compound, space group, case, functional, remark, result, measured
ScInSe2, P63/mmc, -2% (0001) biaxial strain, DFT-HSE06, -, atomic volume 24.7 Å^3/atom, -
SrMnIrAs2, F222, -, DFT-HSE06, doubtful: it relaxed to a cell whose proportions differ from the given one's by over 8%, calculated E_gap 0.00 eV, -
MgZnPbSnSe4, P2/m, -, SevenNet-l3i5 (machine-learned potential), -, formation energy per atom -0.62 eV/atom, -
Hf2SnS2Se4, P3m1, -1.5% (0001) biaxial strain, HISS, -, calculated E_gap 1.17 eV, -
GaAl2As2Sb, P3m1, -, DFT-HSE06, -, me* 0.08 mₑ, -
CsRb2BiF6, R3, +1% (0001) biaxial strain, DFT-PBEsol, -, atomic volume 23.5 Å^3/atom, -
YNi2Zn, R-3m, -, r2SCAN-L, -, calculated E_gap 0.00 eV, -
Al4Sn, I4/m, -, mBEEF, -, DOS within ~0.2 eV of EF 0.414 states/eV per atom, -
NbMo2Cu, Ama2, -, DFT-PBEsol, -, bulk modulus B 227 GPa, -
HfPd, P21/m, -, DFT-PBEsol, doubtful: it relaxed to a cell whose proportions differ from the given one's by over 8%, formation energy per atom -0.68 eV/atom, "HfPd (Cmcm): formation enthalpy -134.8 kJ/mol, or -0.6986 eV/atom (high-temperature mixing calorimetry at 1400 K)"
CsKPbF6, P3m1, -3% (0001) biaxial strain, DD-RSH-CAM, -, calculated direct band gap 9.141 eV, -
SrAcAlO4, I4mm, -, DFT-HSE06, -, calculated direct band gap 4.873 eV, -
KLiZnSe2, I-4m2, -, DFT-PBEsol, -, atomic volume 22.4 Å^3/atom, -
HfTaWMo, Pm, -, HSE12s, -, calculated E_gap 0.00 eV, -
Rh2PtAl3, P4/mmm, -, PBEsol+DMFT, -, largest screened d-shell local moment in the paramagnetic phase 0.080 μB; largest equal-time local magnetic moment of any d shell 1.113 μB; quasiparticle mass enhancement 1.075, -
ZrRhNiGa, F-43m, -, r2SCAN-L, -, formation energy per atom -0.63 eV/atom, -
NaCa2SbO, P4/mmm, -, r2SCAN+D3(BJ), -, atomic volume 20.8 Å^3/atom, -
NbW4VC6, P-6m2, -, DFT-PBEsol, -, room-temperature resistivity 30.4 μΩ·cm, -
SrGeF6, Fm-3m, +2.4% biaxial strain in the (111) plane, TM, -, elastic strain energy 1.538 meV per atom; average in-plane stress (tensile positive) 0.610 GPa, -
Rh5Ge3, Cmmm, -, optB88-vdW, -, DOS within ~0.2 eV of EF 0.422 states/eV per atom, -
ScTiNi4Al2, P4/mmm, -, DFT (LDA), -, formation energy per atom -0.69 eV/atom, -
Al3PAs2, P3m1, -, DFT-PBEsol, -, formation energy per atom -0.47 eV/atom, -
hafnium molybdate, P-3m1, -3.6% (0001) biaxial strain, vdW-DF2, -, elastic strain energy 17.17 meV per atom; average in-plane stress (tensile positive) -4.357 GPa, -
dimolybdenum nitride, R-3m, at 2 GPa, DFT-r2SCAN, -, length of lattice vector a 2.874 Å; c lattice constant 14.95 Å; calculated density 9.592 g/cc; mean nearest-neighbour distance 2.141 Å; minimum first-shell coordination distance d_min of N 2.141 Å; maximum first-shell bond length around nitrogen 2.141 Å, "Mo2N (fcc, Fm-3m) at ambient pressure: density 9.46 g/cm³"